Simulation summary

## BaBS₃ (P2₁/c, #14)
r²SCAN+rVV10 results
heat of formation: -1.3 eV/atom

## orthorhombic strontium stannate (Pnma, #62)
Boltzmann equation in r²SCAN results
relative coherence contribution to the lattice thermal conductivity at 300 K (BTE, r2SCAN): 9.37 %
highest-to-lowest directional ratio of lattice thermal conductivity κ_l at 300 K obtained by solving the BTE with r2SCAN force constants: 1.04
κ_lat along the lowest-conductivity axis (T = 300 K, r²SCAN): 4.84 W/(m·K)
r2SCAN BTE mode-averaged phonon linewidth normalized by frequency at 300 K: 2.64 %
average lattice thermal conductivity at 300 K from the Boltzmann transport equation with r2SCAN: 4.96 W/(m·K)
experiment: thermal conductivity 4.5 W/(m K) (polycrystal, 295 K)

## sodium tetrasulfide (NaS₂) (I4̄2d, #122)
HSE06 results
calculated bandgap: 3.1 eV

## (1 0 0)-oriented SnSr₆O₈ surface (Fm3̄m, #225)
r²SCAN results
surface formation energy: 0.6 J m-2

## RuCa₃O₆ (R3̄, #148)
r²SCAN results
mass per unit volume: 3.86 g/cm³
formation energy ΔE_cp relative to the most competing phases: 10 meV per atom
cohesive energy of the solid: 5.37 eV/atom
D(E_F): 0.48 per eV per atom

## Ca₂P₆O₁₇ (P2₁, #4)
r²SCAN+rVV10 results
bulk modulus B: 48 GPa

## MgCuP₂O₇ (P1̄, #2)
r²SCAN+U results
total magnetic moment per atom: 0.0 μ_B/atom

## tetragonal strontium magnesium tungstate, gap: G0W0, wavelength: 365, thickness: 500
r²SCAN with independent particles and G0W0's gap, at long wavelengths results
n(0) (IPA): 2.00
static birefringence Δn (IPA): 0.007

## CaGaTiP₃O₁₂ (R3c, #161)
r²SCAN+U results
cell volume per atom: 13 Å³/atom

## V₃Li₄OF₁₁ (P1, #1)
r²SCAN+U results
heat of formation: -3.1 eV/atom

## LaPd2Al3 (P6/mmm), (20-21) surface
r²SCAN results
surface formation energy: 1.4 J m-2

## PtTe2 (P-3m1)
optB86b-vdW results
cell volume per atom: 25 Å³/atom
experiment: volume 24.43 Å³/atom (diffraction)

## Mo₄Sr₇O₁₉ (C2/m, #12)
HSE06 results
total magnetic moment per atom: 0.0 μ_B/atom

## FeGd₃O₆ (Cmc2₁, #36)
r²SCAN results
cell volume per atom: 14 Å³/atom

## Sc3AgO (I4/mcm)
Boltzmann equation in r²SCAN results
r2SCAN coherence fraction κ_C/(κ_P + κ_C) at 300 K: 6.34 %
mean phonon Γ/ω (r2SCAN, 300 K): 2.3 %

## ZrYO₃ (C2, #5)
r²SCAN results
cell volume per atom: 14 Å³/atom

## HfZrSb (Pnma)
r²SCAN results
heat of formation: -0.6 eV/atom

## Ga₆AgBa (P4/mmm, #123)
r²SCAN results
bulk modulus B: 60 GPa

## (0 3 1)-oriented FeSc₂Pa surface (Pnma, #62)
r²SCAN results
electron work function: 3.6 eV

## SnZnAg₂Te₄ (I4̄, #82)
HSE06 results
calculated smallest direct gap: 0.84 eV

## Sn₂LiTe₃ (P3̄m1, #164)
r²SCAN+rVV10, from the optical spectrum results
plasma frequency ω_p of the free electrons: 3.34 eV

## skutterudite cobalt triantimonide
r²SCAN+rVV10 results
Debye-averaged speed of sound: 3.26 km s⁻¹
max. P-wave velocity V_P over all directions: 5.20 km s⁻¹
lowest elastic wave velocity along any direction: 2.75 km s⁻¹
acoustic impedance Z (polycrystal): 37.8 MRayl
κ_min (Cahill, 300 K): 0.69 W/(m·K)
experiment: mean speed of sound 2.93 km/s (pulse echo)

## W₂YNaO₈ (I4̄, #82)
PBE0 results
bandgap calculated with the PBE0 hybrid functional: 6.19 eV

## (101̄1)-oriented CuBa₂O₂Cl surface (R3̄m, #166)
r²SCAN results
surface formation energy: 0.6 J m-2